Simulation summary

We ran r²SCAN on potassium sodium plutonium oxide (K3NaPu2O9) in P-3m1, no. 164 and found that its ΔH_f is -2.3 eV per atom.
When SrH2Br4 in I-42d is calculated with r²SCAN+rVV10, the shortest H–Br distance is 1.70 Å and the shortest Sr–Br distance is 3.07 Å.
When V2(OH)2BrCl in P3m1, no. 156 is calculated with r²SCAN+U+rVV10, the cell volume per atom is 14 Å³ per atom.
When tantalum aluminum carbide (Ta3Al2C) in P4_132, no. 213 is calculated with r²SCAN, the volume-normalised absorption cross-section of a small spherical particle in water over 400–700 nm is 12 μm²/μm³ and the volume-normalised absorption cross-section of a small spherical particle in water over 700–1350 nm is 4.3 μm²/μm³.
We ran r²SCAN+rVV10 on C16H16N2O2 in P-1 and found that its cell volume per atom is 9 Å³ per atom.
We ran r²SCAN on the Co-Pt compound Co5Pt in P-62m, no. 189 and found that its magnetization is 1.60 T and its spin polarisation at the Fermi level is -67 %.
We ran r²SCAN+rVV10 on niobium telluride (NbTe3) in Cmcm, no. 63 and found that its bare conduction-electron plasma energy E_p is 3.78 eV, its lowest of the three principal unscreened plasma energies is 1.47 eV, its energy of the lowest plasmon mode is 18.11 eV, its opaque-surface solar absorptance α_sol is 54 %, its visible transmittance T_vis at a film thickness of 10 nm is 32 % and its width of the hyperbolic region is 0.00 eV.
When thallium manganese telluride (Tl2Mn3Te6) in C2/m, no. 12 is calculated with r²SCAN+rVV10, the electric field gradient V_zz at Tl is -8.26 ×10²¹ V/m² and the Tl-site field-gradient asymmetry parameter is 0.08.
We ran r²SCAN+U shifted to the HSE06 gap on Rb2Ni(H2P2O7)2·2H2O in P-1, no. 2 and found that its refractive index extrapolated to infinite wavelength is 1.53, its optical permittivity ε_opt is 2.35, its n at 589 nm is 1.54, its optical anisotropy Δn in the long-wavelength limit is 0.043, its optical anisotropy Δn (589 nm) is 0.044 and its Abbe number is 82.
We ran r²SCAN on Mn(BH4)2 in I4_1/acd, no. 142 and found that its elastic modulus c11 is 46.4 GPa, its elastic modulus c12 is 11.0 GPa, its elastic modulus c13 is 27.7 GPa, its elastic modulus c33 is 53.8 GPa, its elastic modulus c44 is 16.9 GPa and its elastic modulus c66 is 7.9 GPa.
When the Sc-Co-Sn compound Sc2CoSn2 in Ibam, no. 72 is calculated with r²SCAN, the worst-axis ρ_0λ is 48.0 ×10⁻¹⁶ Ω m².
We ran r²SCAN on the Li-Er-Sn compound LiErSn in P6_3mc, no. 186 and found that its average Bader volume of Li is 3.6 Å³, its average Bader volume of Er is 19.2 Å³ and its average Bader volume of Sn is 44.7 Å³.
We ran r²SCAN on the Sr-La-Pt compound SrLa3Pt8 in R3m, no. 160 and found that its reflectivity for light of wavelength 450 nm is 51 %, its reflectivity for light of wavelength 550 nm is 53 %, its reflectivity for light of wavelength 633 nm is 60 % and its reflectivity for light of wavelength 650 nm is 61 %.
We ran r²SCAN on ZnInGaSeS3 in P1, no. 1 and found that its elastic modulus c24 is -3.2 GPa, its elastic modulus c25 is 0.0 GPa, its elastic modulus c26 is 0.5 GPa, its elastic modulus c34 is -2.7 GPa, its elastic modulus c35 is -2.5 GPa and its elastic modulus c36 is -0.2 GPa.
We ran HSE06 on sodium thallium tin bromide (Na2TlSnBr6) in R3, no. 146 and found that its maximum magnitude of the atomic-sphere moment μ(Sn) is 0.24 Bohr magnetons.
When the Hf-Ir-Al compound HfIrAl in Cmcm, no. 63 is calculated with r²SCAN, the volume-normalised absorption cross-section of a small spherical particle in water over 400–700 nm is 15 μm²/μm³ and the volume-normalised absorption cross-section of a small spherical particle in water over 700–1350 nm is 7.4 μm²/μm³.
Experimentally, Ni3Sn4 (C2/m) has a formation enthalpy of -168 kJ/mol. We ran r²SCAN on Ni3Sn4 in R-3m and found that its ΔH_f is -0.2 eV per atom.
We ran HSE06 on C10H16BrCuN4S2 in C2/c and found that its calculated VBM–CBM gap is 4.2 eV.
We ran r²SCAN on the Ag-Zn compound Ag3Zn2 in C2/c, no. 15 and found that its volume-normalised absorption cross-section of a small spherical particle in water over 400–700 nm is 21 μm²/μm³ and its volume-normalised absorption cross-section of a small spherical particle in water over 700–1350 nm is 1.5 μm²/μm³.
We ran r²SCAN on Na8GeP4 in Fd-3m and found that its electric field gradient V_zz at Ge is 0.00 ×10²¹ V/m², its electric field gradient V_zz at P is 9.32 ×10²¹ V/m² and its P-site field-gradient asymmetry parameter is 0.00.
We ran r²SCAN+rVV10 on the Cs-Rb-Tl-Bi compound CsRbTlBi in Imm2, no. 44 and found that its volume-normalised absorption cross-section of a small spherical particle in water over 400–700 nm is 12 μm²/μm³ and its volume-normalised absorption cross-section of a small spherical particle in water over 700–1350 nm is 6.6 μm²/μm³.
We ran r²SCAN on Ti2Rh in Cmcm and found that its ⟨q_Bader⟩(Ti) is 0.90 e and its ⟨q_Bader⟩(Rh) is -1.79 e.
When Cd2ScSbO6 in R3, no. 146 is calculated with r²SCAN, the ⟨q_Bader⟩(Cd) is 1.32 e, the ⟨q_Bader⟩(Sc) is 2.14 e, the ⟨q_Bader⟩(Sb) is 3.07 e and the ⟨q_Bader⟩(O) is -1.31 e.
When strontium copper antimonide (SrCu2Sb2) in C2/m, no. 12 is calculated with r²SCAN, the volume-normalised absorption cross-section of a small spherical particle in water over 400–700 nm is 13 μm²/μm³ and the volume-normalised absorption cross-section of a small spherical particle in water over 700–1350 nm is 3.2 μm²/μm³.